Simulation summary

In<sub>5</sub>P<sub>4</sub>Sb (Cm) / N12 / heat of formation: -0.13 eV/atom
BeZnGe2Bi4 (I-4) / mBEEF (remark: doubtful: it includes the strain energy of another functional's geometry) / heat of formation: 0.19 eV/atom
Mo<sub>4</sub>Pt (R-3m) / DFT-HSE06 / heat of formation: 0.05 eV/atom
TiAl3-type TaPt<sub>3</sub> / TM / heat of formation: -0.70 eV/atom
Ca<sub>2</sub>SeH<sub>2</sub> (I4/mmm) / DFT (LDA) / heat of formation: -1.25 eV/atom
D019 lanthanum trialuminide / DFT-HSE06 (remark: doubtful: it includes the strain energy of another functional's geometry) / heat of formation: -0.53 eV/atom [measured: formation enthalpy = -176 kJ/mol (powder, direct calorimetry)]
Mg<sub>2</sub>Zn<sub>3</sub>SSe<sub>4</sub> (R3m) / DFT (LDA) (remark: doubtful: it includes the strain energy of another functional's geometry) / heat of formation: -0.89 eV/atom
NaCaCdAs (F-43m) / PET-OMAD-S (machine-learned potential) / heat of formation: -0.47 eV/atom